Computed values

We ran vdW-DF2 on B2NAs (space group Cmm2) and found that its calculated direct band gap is 0.735 eV.
We ran rVV10 on Ge2 S1 Se1 (space group Pm, No. 6) and found that its volume is 23.7 Å³ per atom.
When C2 Pt1 Si2 Sn1 (space group P3m1, No. 156) is calculated with PBEsol, the a-axis length is 3.094 Å, the cell parameter along the c axis is 9.780 Å, the density is 8.070 g/cm^3 and the mean nearest-neighbour distance is 2.022 Å.
When Gd4 Li9 Nd7 Pd4 (space group Cmmm, No. 65) is calculated with PBE+U, the volume is 25.9 Å³ per atom.
We ran PBE on Cu2 K1 Nb1 Se4 (space group Ama2, No. 40) ((001) biaxial strain, ε∥ = -2.4%, ε⊥ = 0) (remark: doubtful) and found that its hole effective mass (harmonic mean over directions) is 1.000 mₑ.
When Ba1 I1 K3 Se2 (space group P4/mmm, No. 123) is calculated with PET-OMat-S (machine-learned potential), the formation energy is -1.36 eV/atom.
When Bi1 Fe2 O6 Ti1 (space group R3, No. 146) is calculated with PET-OMat-S (machine-learned potential), the volume is 12.2 Å³ per atom.
When Na4VTeO6 (space group P-1) is calculated with r2SCAN, the total magnetic moment per atom is 0.00 μB/atom.
When a sheet of CrGeTe3 (on the lattice of CrSiTe3) is calculated with HSE03, the largest atomic spin magnetic moment is 3.361 Bohr magnetons.
We ran PET-MAD-S 1.6 (machine-learned potential) on As1 In3 N1 P1 (space group P3m1, No. 156) (remark: without LO-TO splitting) and found that its highest Γ-point phonon frequency is 513 cm^-1.
We ran PBE on YScInN3 (space group Cmcm) and found that its electron effective mass is 0.41 mₑ.
When Mo3 W1 (space group C2/m, No. 12) ((010) biaxial strain, ε∥ = -1.5%, ε⊥ = 0) is calculated with EAM (force field), the E_strain is 15.51 meV/atom and the average in-plane stress (tensile positive) is -10.87 GPa.
When Al1 Ga1 O3 (space group Cm, No. 8) (-3% biaxial strain parallel to (010)) is calculated with PBE (remark: doubtful), the hole effective mass (harmonic mean over directions) is 0.996 mₑ.
We ran PBEsol on ScTaO4 (scandium tantalate) (space group P2_1, No. 4) (+4.5% biaxial strain parallel to (100)) and found that its electron effective mass is 1.43 mₑ.
When hexagonal Ni2In (space group P63/mmc) is calculated with MACE-MPA-0 (machine-learned potential), the volume is 14.1 Å³ per atom. Experimentally, it has a volume of 13.56 Å³/atom (diffraction).
When LuNbO4 (lutetium niobate) (space group P-4m2, No. 115) (at 4 GPa) is calculated with PBEsol, the volume is 10.8 Å³ per atom.